Calculated properties

Task: estimate the OFR2 result for Nb4Cr2IrRh [P4/mmm].
Answer: near-Fermi-level density of states (DOS, window half-width ≈ 0.2 eV) 0.702 states/eV per atom

Q: What does vdW-DF2 give for Zr3PdSi3 [C2/m]?
A: The calculated bandgap is 0.00 eV.

Task: estimate the MACE-MPA-0 (machine-learned potential) result for Pb2CuO2ClBr [I4mm].
Answer: shear modulus (VRH average) 14.84 GPa, E_VRH 37.46 GPa, elastic modulus C11 97.53 GPa, elastic modulus C12 48.21 GPa, elastic modulus C13 11.68 GPa and elastic modulus C33 13.52 GPa

Task: estimate the HSE06+D3(BJ) result for Hf3TiS4Se4 [P-3m1] ((0001) in-plane biaxial strain of +1.5%).
Answer: calculated smallest direct gap 0.894 eV

Task: estimate the r2SCAN result for RbAuS2 [Cmcm].
Answer: directionally averaged hole effective mass (harmonic mean) 1.228 m₀

Q: What does r2SCAN give for Sn2Pb2GeSTe4 [Imm2] ((001) in-plane biaxial strain of -1%)?
A: The V/N is 31.1 Å³ per atom.

Task: estimate the PBE0 result for NaIn4I5 [R-3m] ((0001) in-plane biaxial strain of +2.4%).
Answer: calculated smallest direct gap 2.733 eV

Task: estimate the PET-OMat-S (machine-learned potential) result for Zr3TaGa2 [P-3m1].
Answer: lowest zone-centre optic mode frequency (negative when imaginary) 98.63 cm-1

Task: estimate the r2SCAN+D3(BJ) result for As2SSe2 [R-3m].
Answer: directionally averaged hole effective mass (harmonic mean) 0.448 m₀

Q: What does SevenNet-0 (machine-learned potential) give for Hf2ZrWNi2Si6 [Cm]?
A: The formation energy from the elements is -0.45 eV/atom.

Q: What does r2SCAN give for MoRu3 [Pmm2]?
A: The V/N is 14.0 Å³ per atom.

Q: What does MACE-MPA-0 (machine-learned potential) give for CrNi2Sn [Pm-3m] (remark: not the ground state; without LO-TO splitting)?
A: The highest Γ-point phonon frequency is 256 cm-1.

Q: What does MACE-MPA-0 (machine-learned potential) give for CdInGaGeN4 [I-4] (-3% axial strain in the [100] direction)?
A: The strain energy is 3.900 meV atom⁻¹ and the stress along the uniaxial loading direction (positive for tension) is -2.897 GPa.

Q: What does r2SCAN give for Pb2Sn3O8 [C2/m]?
A: The shear modulus (VRH average) is 32.52 GPa, the E_VRH is 84.77 GPa, the ν_VRH is 0.304, the polycrystalline longitudinal elastic wave velocity vl is 3.971 km s⁻¹ and the speed of sound (shear waves, polycrystal) is 2.109 km s⁻¹.

In experiments on V2O3 (R-3c), the volume is 9.86 Å³/atom (diffraction).
Task: estimate the PBEsol result for V2O3 [C2/m].
Answer: V/N 9.2 Å³ per atom

Q: What does PBEsol give for In2Sn7 [P-31m] ((0001) in-plane biaxial strain of +1%) (remark: doubtful)?
A: The strain energy is 2.099 meV atom⁻¹.